Calculated properties

GGA-PBEsol predicts that SnZrO3 in P4mm (+0.5% uniaxial strain along [110]) has a volume per atom of 14.2 Å³ per atom. rVV10 gives C16H24B2P2 in P-1, triclinic (under 2 GPa pressure) a volume per atom of 8.3 Å³ per atom. When C16H24B2P2 (P-1) at ambient pressure is measured, the volume is 9.55 Å³/atom (99 K, diffraction). GGA-PBEsol gives Al10Co3NiTi2 in Amm2, orthorhombic (uniaxial strain ε = +1.6% along [010]) a volume per atom of 13.6 Å³ per atom. PET-OMat-S (machine-learned potential) gives CdFeIn5 in Ama2, orthorhombic a volume per atom of 22.8 Å³ per atom. OFR2 gives ThCr2Si2-type BaPd2As2 in I4/mmm (at 1.5 GPa) a volume per atom of 20.4 Å³ per atom. PET-MAD-S 1.6 (machine-learned potential) predicts that AgMgRbTe2 in Cmme, orthorhombic has a volume per atom of 34.6 Å³ per atom. MACE-MPA-0 (machine-learned potential) predicts that K2Rb2SeTe in Imma, orthorhombic has a volume per atom of 45.7 Å³ per atom. r²SCAN gives Ru2SnZr in Fm-3m, cubic a volume per atom of 16.7 Å³ per atom. DFT-LDA gives KLi4Rb3Te4 in I4mm, tetragonal a volume per atom of 29.2 Å³ per atom. PET-OMAD-S (machine-learned potential) gives rock-salt ZnTe in Fm-3m a volume per atom of 22.7 Å³ per atom. In experiments on ZnTe (F-43m), the volume is 28.22 Å³/atom (diffraction). MACE-MPA-0 (machine-learned potential) predicts that GeTi in P63/mmc, hexagonal has a volume per atom of 21.7 Å³ per atom. r2SCAN+D3(BJ) gives MoNbSe6W in Cm, monoclinic (-1% biaxial strain parallel to (010)) a volume per atom of 20.5 Å³ per atom.